Benchmark for CuHgSeBr (Pmma)

Volume: calculated: r²SCAN+rVV10 25.37 Å³/atom; r²SCAN+D4 25.64 Å³/atom; HSE06+D3 24.95 Å³/atom; PBE 27.42 Å³/atom | measured: 25.45 Å³/atom (diffraction)